{"compound": "POI2Br", "space_group": "P-1", "method": "rev-vdW-DF2", "volume [Å³ per atom]": 33}
{"compound": "KPF6", "space_group": "P-3m1", "method": "r2SCAN+rVV10", "volume [Å³ per atom]": 16, "measured": "KPF6 (Pa-3): volume = 14.32 Å³/atom (diffraction)"}